Calculated properties

rhombohedral MoHfLi2O6 [R3, rhombohedral], +1.6% isotropic strain within the (0001) plane; PET-OMat-S (machine-learned potential); atomic volume 11.9 Å3/atom
monoclinic GaLiCs2H4F2 [C2/m, monoclinic], uniaxial strain ∥ [001]: -2%; PET-MAD-S 1.6 (machine-learned potential); atomic volume 16.4 Å3/atom
orthorhombic Sn6Cr6Er [Cmmm, orthorhombic]; PBE; atomic volume 18.7 Å3/atom
tetragonal TaRuBa2O6 [P4/mmm, tetragonal]; PBE; atomic volume 13.7 Å3/atom
tetragonal Zr2Pb3Se7 [I4/mmm, tetragonal]; PBE; atomic volume 29.1 Å3/atom
zinc-blende ZnS [F-43m, cubic], +3% isotropic strain within the (001) plane; BLYP; atomic volume 21.9 Å3/atom [lab value: unstrained ZnS (F-43m): volume 20.51 Å³/atom (diffraction)]
Ga2S2Se [P-3m1], at 0.5 GPa; rVV10; atomic volume 23.2 Å3/atom
rhombohedral FeS [R-3m, rhombohedral]; PBEsol; atomic volume 13.1 Å3/atom [lab value: FeS (P-62c): volume 15.09 Å³/atom (diffraction)]
triclinic Sn2Si7C [P1, triclinic], -2.4% isotropic strain within the (001) plane; GFN1-xTB (tight binding); atomic volume 20.0 Å3/atom
Ca2NCl [R-3m], -2% uniaxial strain along [0001]; PBEsol; atomic volume 18.2 Å3/atom
monoclinic AlGa2In3Sb6 [Cm, monoclinic]; MACE-MPA-0+D3(BJ) (machine-learned potential); atomic volume 31.7 Å3/atom
Ag3In3PbSb [Pm]; PBE; atomic volume 25.4 Å3/atom